Computed values

| Crystal | Space group | System | Method | Remark | Result | expt. |
|---|---|---|---|---|---|---|
| MgGa2SiSb4 | I-42m | - | DFT-PBEsol | doubtful: the gap is so narrow that the bands may be inverted | electron effective mass 0.03 m₀ | - |
| monoclinic Cd₅ZnSe₄Te₂ | Cm, no. 8 | - | DFT-HSE06 | - | heat of formation -0.71 eV per atom | - |
| cubic Zn₃PtSn₈ | Pm3̄m, no. 221 | - | DFT-r2SCAN | - | lowest optical-branch frequency at the BZ center (negative for an imaginary mode) 55.34 cm-1 | - |
| orthorhombic MgZnSSe | Pmm2, no. 25 | at a pressure of 1 GPa | DFT-r2SCAN | - | calculated smallest direct gap 2.710 eV | - |
| CsLiTeCl6 | P312 | at 8 GPa | DFT-r2SCAN | - | volume 24.6 Å^3/atom | - |
| hexagonal TiNiGa | P6̄2m, no. 189 | - | DFT-PBEsol | - | volume 13.4 Å^3/atom | volume = 14.08 Å³/atom (diffraction) |
| SrTiGe | P4/nmm | - | SevenNet-0 (machine-learned potential) | doubtful: it relaxed to a cell whose proportions differ from the given one's by over 8% | Hill shear modulus 9.57 GPa; E_Hill 24.88 GPa; C11 45.27 GPa; C12 16.18 GPa; C13 11.85 GPa; C33 25.46 GPa | - |
| tetragonal Sr₂CaMgO₄ | I4̄m2, no. 119 | - | DFT-PBEsol | - | calculated band-gap energy 3.53 eV | - |
| trigonal Hf₄VS₆Se₄ | P3m1, no. 156 | - | optB88-vdW | - | DOS near EF (about ±0.4 eV) 0.227 states/eV per atom; electron spin polarization in an energy window around EF 67.08 %; highest spin moment of any atom 1.223 μ_B | - |
| orthorhombic elemental sulfur (S) | Cmme, no. 67 | - | BEEF-vdW | without LO-TO splitting | highest optical phonon frequency at Γ 717 cm-1 | S (orthorhombic (rhombic), Fddd): highest zone-centre phonon = 477 cm⁻¹ (100 K, Raman-active Ag internal mode, Raman scattering) |
| rhombohedral PbSc₂S₄ | R3̄m, no. 166 | - | rev-vdW-DF2 | - | lowest optical-branch frequency at the BZ center (negative for an imaginary mode) 63.87 cm-1 | - |
| rhombohedral InAl₃AsSb₃ | R3m, no. 160 | - | r2SCAN+rVV10 | - | mh* (harmonic average over directions) 0.172 m₀ | - |
| Ba2PbF6 | Immm | +0.8% biaxial strain in the (010) plane | r2SCAN+SOC | - | volume 19.1 Å^3/atom | - |
| NiAs-type titanium monoarsenide | - | - | DFT (LDA) | - | DOS near EF (about ±0.2 eV) 0.777 states/eV per atom; mean Fermi speed 3.114 10⁵ m/s | - |
| orthorhombic AuS₂Cl | C222₁, no. 20 | - | rVV10 | - | volume 25.1 Å^3/atom | - |
| Rb3KI8 | Cm | - | DFT-HSE06 | - | calculated smallest direct gap 1.742 eV | - |
| monoclinic NaLiZnPbSe₄ | Pc, no. 7 | - | DFT-r2SCAN | - | calculated band-gap energy 1.06 eV | - |
| tetragonal Mn₃MoRu₂ | P4/mmm, no. 123 | - | DFT-PBEsol | doubtful | lowest optical-branch frequency at the BZ center (negative for an imaginary mode) 122.5 cm-1 | - |
| InGaS3 | Cmc21 | +1.5% biaxial strain in the (010) plane, other dimensions held | HSE12+SOC | - | calculated smallest direct gap 3.011 eV | unstrained InGaS3 (P61): band gap = 2.73 eV (imaging spectroscopic ellipsometry) |
| rhombohedral MgPb₄S₅ | R3̄m, no. 166 | - | DFT-PBEsol | - | calculated band-gap energy 0.16 eV | - |
| tetragonal BaAg₂Ga₂ | I4/mmm, no. 139 | - | DFT-r2SCAN | - | lowest optical-branch frequency at the BZ center (negative for an imaginary mode) 34.56 cm-1 | - |
| β-trisilicon tetranitride | - | under uniaxial strain of -1.5% in the [112̄0] direction | r2SCANh | - | calculated band-gap energy 5.69 eV | unstrained Si3N4 (amorphous): band gap = 5.0 eV (298 K) |
| CaIn2Te4 | I4/m | - | PET-OMAD-S (machine-learned potential) | without LO-TO splitting | highest optical phonon frequency at Γ 190 cm-1 | - |
| Y2CuAu | Fm-3m | - | DFT-r2SCAN | - | density ρ 8.257 g cm⁻³; mean nearest-neighbour distance 3.059 angstrom; unit-cell parameter a 7.065 angstrom; mean bond length between the Au site and its 8 nearest neighbours 3.059 angstrom | - |